Simulation summary

We ran MS2 on AlNb4C3 MAX phase and found that its bulk modulus is 228 GPa. We ran HSE06+D3 on Cr2CdSe4 spinel (remark: D3 may have made this false) and found that its bulk modulus is 83 GPa. In the lab, Cr2CdSe4 (Fd-3m) shows a bulk modulus of 81 GPa (powder, 300 K, synchrotron XRD in helium). We ran RPBE on SnNb2C MAX phase and found that its bulk modulus is 153 GPa. Experiment gives it a bulk modulus of 180 GPa (MAX phase). When NiO (space group Fm-3m) is calculated with r2SCAN+D4, the bulk modulus is 224 GPa. In the lab, it shows a bulk modulus of 205 GPa (bunsenite, single crystal, 298 K, adiabatic). When rhombohedral Sb (space group R-3m) is calculated with r2SCAN+rVV10, Reuss's bound, as under hydrostatic pressure, the bulk modulus is 36 GPa. When it is measured, the bulk modulus is 39.7 GPa. We ran vdW-DF3-opt2 on Be4B (beryllium boride) (space group P4/nmm) and found that its bulk modulus is 141 GPa. In experiments on it, the bulk modulus is 132 GPa (ceramic, contains BeO and BeB2 impurities, some porosity). When Ca2Fe2O5 (space group Pnma) is calculated with HSE06+D3, the bulk modulus is 145 GPa. We ran DFT-LDA on smithsonite (ZnCO3) (space group R-3c) and found that its bulk modulus is 150 GPa. As measured, it has a bulk modulus of 124 GPa (compression equation of state). We ran DFT (PBEsol) on α-BeH2 and found that its bulk modulus is 28 GPa. When alpha-Al2O3 (space group R-3c) is calculated with DFT (PBEsol), the bulk modulus is 242 GPa. In the lab, Al2O3 (R-3c) shows a bulk modulus of 254 GPa (corundum (α), 300 K, ruby, 0.05 mol% Cr3+, to 9 GPa). When HoMnO3 (holmium manganese oxide) (space group P63cm) is calculated with r2SCAN+rVV10, the bulk modulus is 178 GPa. We ran PBE+D3 on B1 KF and found that its bulk modulus is 32 GPa. As measured, KF (Fm-3m) has a bulk modulus of 29.3 GPa (carobbiite, static compression). When tetragonal Pb2CsBr5 (space group I4/mcm) is calculated with r2SCAN0, the bulk modulus is 14 GPa. Measurements on it find a bulk modulus of 11.5 GPa (tetragonal layered, high-pressure diffraction). We ran r2SCAN, Reuss's bound, as under hydrostatic pressure on sylvanite (AuAgTe4) and found that its bulk modulus is 29 GPa. When it is measured, the bulk modulus is 41.1 GPa (low-pressure monoclinic P2/c, single crystal, 300 K, high-pressure XRD). When Li2B4O7 (space group I41cd) is calculated with vdW-DF2, the bulk modulus is 42 GPa. We ran AM05 on forsterite (Mg2SiO4) (space group Pnma) and found that its bulk modulus is 120 GPa. In experiments on Mg2SiO4 (Pnma), the bulk modulus is 128 GPa (olivine, ambient-pressure elasticity measurements). We ran vdW-DF3-opt2 on dimorphite (As4S3) (space group Pnma) and found that its bulk modulus is 12 GPa. As measured, it has a bulk modulus of 17 GPa (dimorphite, static compression). When corundum-type V2O3 (space group R-3c) is calculated with rev-vdW-DF2, the bulk modulus is 214 GPa. When it is measured, the bulk modulus is 171 GPa (karelianite, isothermal, pressure derivative assumed 4, high-pressure XRD). When CdSb (cadmium antimonide) (space group Pbca) is calculated with RPBE, the bulk modulus is 33 GPa. When hcp Y (space group P63/mmc) is calculated with vdW-DF2, the bulk modulus is 42 GPa. Experimentally, it has a bulk modulus of 41.17 GPa (single crystal, ultrasonic pulse-echo elastic constants of Smith and Gjevre). When AlTi2C MAX phase is calculated with vdW-DF2, the bulk modulus is 123 GPa. As measured, it has a bulk modulus of 144 GPa (MAX phase). When Yb2Ti2O7 (space group Fd-3m) is calculated with PBE+D3, the bulk modulus is 182 GPa. In the lab, it shows a bulk modulus of 219 GPa (high-pressure X-ray diffraction). When rocksalt NbC is calculated with r2SCAN+rVV10, the bulk modulus is 317 GPa. Experimentally, it has a bulk modulus of 311 GPa (NaCl type). When trippkeite (CuAs2O4) is calculated with BLYP (remark: it relaxed far from the starting structure), the bulk modulus is 7 GPa. We ran PBE+U on Cr2Ca3Si3O12 (space group Ia-3d) and found that its bulk modulus is 142 GPa. Experimentally, it has a bulk modulus of 162 GPa (300 K, Brillouin scattering). We ran PBE0 on FeV2O4 (iron vanadium oxide) (space group Fd-3m) and found that its bulk modulus is 183 GPa. We ran DFT (PBEsol) on BiCuOSe (space group P4/nmm) and found that its bulk modulus is 88 GPa. As measured, it has a bulk modulus of 83 GPa (powder, synchrotron XRD in diamond anvil cell). We ran r2SCAN+D4, Reuss's bound, as under hydrostatic pressure on Ca2CuO3 (calcium copper oxide) (space group Immm) and found that its bulk modulus is 122 GPa. When hcp Re (space group P63/mmc) is calculated with BLYP, the bulk modulus is 323 GPa. Measurements on it find a bulk modulus of 363 GPa. We ran PBE0, Reuss's bound, as under hydrostatic pressure on HoPO4 (space group I41/amd) and found that its bulk modulus is 147 GPa. Experiment gives it a bulk modulus of 152 GPa (zircon, single crystal, 300 K, high-pressure single-crystal XRD). When TbB4 (space group P4/mbm) is calculated with optB86b-vdW, the bulk modulus is 183 GPa. Experimentally, it has a bulk modulus of 176.1 GPa (powder, 295 K, diamond-cell XRD to 10 GPa). When skutterudite RhSb3 is calculated with HSEsol, the bulk modulus is 111 GPa. Measurements on it find a bulk modulus of 95 GPa (skutterudite, powder, 298 K, Birch fit below 10 GPa, B0' fixed at 6, high-pressure XRD).